When GeSi<sub>5</sub>N<sub>8</sub> (Pm) is calculated with GLLB-SC, the theoretical smallest direct gap is 6.463 eV.
We ran DFT (LDA) on Mg<sub>2</sub>GeSiN<sub>4</sub> (Pc) (uniaxial strain ∥ [100]: +1.5%) and found that its first-shell N bond distance (max.) is 2.106 Å and its ⟨ε<sub>⊥</sub>⟩ is -0.320 %.
When Sb<sub>3</sub>As<sub>5</sub>O<sub>12</sub> (P1) is calculated with r2SCAN+D3(BJ) (remark: doubtful: it includes the strain energy of another functional's geometry), the E<sub>form</sub> is -1.36 eV/atom.
When TaMoS<sub>3</sub>Se (P3m1) (+2% (0001) biaxial strain, out-of-plane dimension fixed) is calculated with rev-vdW-DF2, the mean density of states in a window of roughly ±0.2 eV centred on E<sub>F</sub> is 0.424 states/eV per atom.
We ran DFT-PBEsol on RuWO<sub>5</sub> (Amm2) ((100) plane strained biaxially by -1.5%) (remark: doubtful) and found that its strain energy per atom is 10.36 meV per atom.
When SnSi<sub>4</sub> (C2/m) is calculated with GFN1-xTB (tight binding), the cell volume per atom is 20.9 Å³/atom.
We ran SevenNet-0 (machine-learned potential) on TiHfC2 (R3m) and found that its modulus of rigidity (Hill average) is 31.41 GPa, its E<sub>Hill</sub> is 88.66 GPa, its elastic constant C<sub>11</sub> is 215.5 GPa, its elastic constant C<sub>12</sub> is 153.3 GPa, its elastic constant C<sub>13</sub> is 144.1 GPa and its elastic constant C<sub>33</sub> is 193.2 GPa.
When body-centered cubic Nb is calculated with TPSS, the mean density of states in a window of roughly ±0.2 eV centred on E<sub>F</sub> is 1.500 states/eV per atom and the average Fermi velocity is 5.653 10⁵ m/s.
We ran DFT (LDA) on Zr<sub>3</sub>N<sub>4</sub> (I-43d) and found that its lowest optical-branch frequency at the BZ center (negative for an imaginary mode) is 46.43 cm^-1.
When a 2D sheet of ZnAl<sub>2</sub>S<sub>4</sub> is calculated with DFT (LDA) (remark: doubtful), the workfunction is 6.85 eV.
When SnSi<sub>3</sub>C<sub>2</sub>Ge<sub>2</sub> (Pmm2) (uniaxial strain ∥ [010]: -0.75%) is calculated with DFT-PBEsol, the mean density of states in a window of roughly ±0.2 eV centred on E<sub>F</sub> is 0.235 states/eV per atom, the strain energy per atom is 0.445 meV per atom and the σ<sub>uniaxial</sub> (tensile > 0) is -1.039 GPa.
We ran PBE+D3 on SnSi<sub>7</sub>C<sub>8</sub> (R3m) and found that its electron effective mass is 0.44 mₑ.
When Na (Im-3m) is calculated with PET-OMat-S (machine-learned potential), the cell volume per atom is 36.9 Å³/atom. In experiments on it, the volume is 39.49 Å³/atom (293 K, diffraction).
When PbSrZr<sub>2</sub>O<sub>6</sub> (Amm2) is calculated with DFT-PBE (remark: doubtful: it includes the strain energy of another functional's geometry), the E<sub>form</sub> is -2.87 eV/atom.
When TiCuW<sub>2</sub> (R3m) is calculated with EAM (force field) (remark: without LO-TO splitting), the highest phonon wavenumber at q = 0 (without LO–TO splitting) is 241 cm^-1.
When Sn<sub>3</sub>GeO<sub>4</sub> (Cm) is calculated with DFT (LDA), the electron effective mass is 0.32 mₑ.
We ran HSE06@PBE on NbAsO<sub>5</sub> (P4/nmm) (using the NbPO<sub>5</sub> cell parameters) and found that its theoretical band-gap energy is 5.49 eV.
We ran DFT-PBE on SnSi<sub>3</sub>O<sub>8</sub> (C2) (+2% (001) biaxial strain, out-of-plane dimension fixed) and found that its nearest-neighbor distance averaged over all atoms is 1.656 Å, its min. Si–1NN distance is 1.621 Å and its first-shell Si bond distance (max.) is 1.641 Å.
We ran DFT-PBE on CoPd3Cu2Sn6 (P-3m1) and found that its mean density of states in a window of roughly ±0.4 eV centred on E<sub>F</sub> is 0.497 states/eV per atom.
We ran RPBE on BaAl<sub>2</sub>HfO<sub>6</sub> (R32) (at p = 4 GPa) and found that its cell volume per atom is 11.1 Å³/atom.
We ran DFT-PBE on PbGeSi<sub>4</sub>N<sub>8</sub> (R3m) and found that its electron effective mass is 0.33 mₑ.
We ran DFT-PBEsol on Ga<sub>5</sub>InN<sub>6</sub> (P2/m) and found that its density is 7.601 g cm⁻³, its nearest-neighbor distance averaged over all atoms is 2.109 Å, its cell parameter a is 5.279 Å, its lattice parameter b is 3.039 Å, its c lattice constant is 7.456 Å and its ∠(a, c) of the conventional cell is 90.02 deg.
We ran DFT-PBE on Co<sub>2</sub>PI (P-6m2) and found that its cell volume per atom is 16.0 Å³/atom.
When Al5P2As3 (R3m) is calculated with DFT-PBEsol, the elastic constant C<sub>13</sub> is 41.30 GPa, the elastic constant C<sub>33</sub> is 150.7 GPa, the elastic constant C<sub>44</sub> is 36.79 GPa, the ν (Hill average) is 0.272, the Vickers hardness (empirical model) is 6.322 GPa and the aggregate compressional wave velocity V<sub>P</sub> is 6.466 km s⁻¹.